Compound, Space group, System, Theory, Remark, Result, experiment
HfTiGe2Si2, F222, -, LAK, doubtful: it includes the strain energy of another functional's geometry, E_form -0.28 eV per atom, -
TaSbO₅, "P1, No. 1", P1 order with 33% unlike pairs, MACE-MPA-0 (machine-learned potential), doubtful, ΔE vs. Pm order -20.50 meV per atom, -
Cd₅SeTe₄, "I4̄, No. 82", +4.5% uniaxial strain along [110], PET-OMat-S+D3(BJ) (machine-learned potential), -, volume per atom 33.7 Å3/atom, -
Ru₃CN₂, "Amm2, No. 38", -, PET-OMat-S (machine-learned potential), -, volume per atom 10.8 Å3/atom, -
cadmium germanium nitride, "P3m1, No. 156", +2% biaxial strain in the (10-10) plane, LDA, -, volume per atom 13.5 Å3/atom, -
Ge₁₃Sn₃, "Cm, No. 8", -, LAK, -, density of states N(E) averaged over approximately E_F ± 0.4 eV 0.038 states/eV per atom, -
chromium vanadium oxide (CrV₃O₆), "R3, No. 146", -, PBE, -, magnetic moment 0.14 μB/atom, -
tetragonal hafnium oxide, -, -, LDA, -, volume per atom 10.6 Å3/atom, HfO2 (P21/c): volume = 11.53 Å³/atom (diffraction)
Pb₄S₂SeTe, "Pm, No. 6", -, revTPSS, doubtful, average electron effective mass 0.40 m_e, -
hafnium titanium vanadium oxide (HfTi₂VO₈), "Cm, No. 8", +3% biaxial strain in the (001) plane, PBEsol, -, magnetic moment 0.08 μB/atom, -
cadmium tin phosphide, "R3m, No. 160", -1.6% uniaxial strain along [1-100], PBEsol, -, density of states N(E) averaged over approximately E_F ± 0.2 eV 0.134 states/eV per atom; strain-induced change in total energy 1.012 meV per atom; applied uniaxial stress (σ > 0 for tension) -0.750 GPa, -
Th, Fm-3m, started as I4/mmm, SevenNet-l3i5 (machine-learned potential), -, G_H 20.68 GPa; E_Hill 55.37 GPa; stiffness matrix element C11 82.12 GPa; stiffness matrix element C12 44.90 GPa; stiffness matrix element C44 22.18 GPa; structural energy difference ΔE relative to the fcc phase 0.00 meV per atom, "shear modulus = 27.9 GPa (fcc), Young's modulus = 69 GPa (298 K), C11 = 75.3 GPa (cubic, single crystal, 300 K), C12 = 48.9 GPa (α, fcc, single crystal, 300 K, adiabatic), C44 = 45.5 GPa (single crystal, 298 K)"